Calculated properties

Compound  Space group  Case  Functional  Mean atomic volume [Å³/atom]  experiment
Pb2SSe  C2/m  -  SevenNet-l3i5 (machine-learned potential)  29  -
Sb2Te2ClI  P3m1  -  PET-OMAD-S+D3(BJ) (machine-learned potential)  31  -
Cd3Mg4O7  Imm2  -0.5% uniaxial strain along [010]  LDA  13  -
Ga3AlAs4  Pmm2  -  GFN1-xTB (tight binding)  23  -
SbVTe4  P-6m2  -  PBE+D3(BJ)  27  -
SiGe  Imm2  -  Tersoff (force field)  21  -
MgZn2O3  Imm2  -1.2% uniaxial strain along [001]  vdW-DF2  13  -
Heusler ZrCo2Sn  -  -  MACE-MPA-0 (machine-learned potential)  15  volume 15.13 Å³/atom (diffraction)
Cd2HgZnS4  P3m1  -  GGA-PBE  25  -
ScGe2SbSe5  P3m1  -  r²SCAN+rVV10  24  -
Zr2AgIn  P4mm  -  LDA  20  -
2H-WSe2  -  -  r²SCAN+rVV10  21  volume 20.26 Å³/atom (diffraction)
MgSiPAs  R3m  -3% biaxial strain in the (0001) plane  PBE+D3(BJ)  21  -
HfTiO4  I-4m2  +2% uniaxial strain along [001]  RPBE  13  -
Na6CS  Pmmm  -  PET-MAD-S 1.6 (machine-learned potential)  26  -
Ru5Rh  P-3m1  +2.4% biaxial strain in the (0001) plane  r²SCAN+rVV10  14  -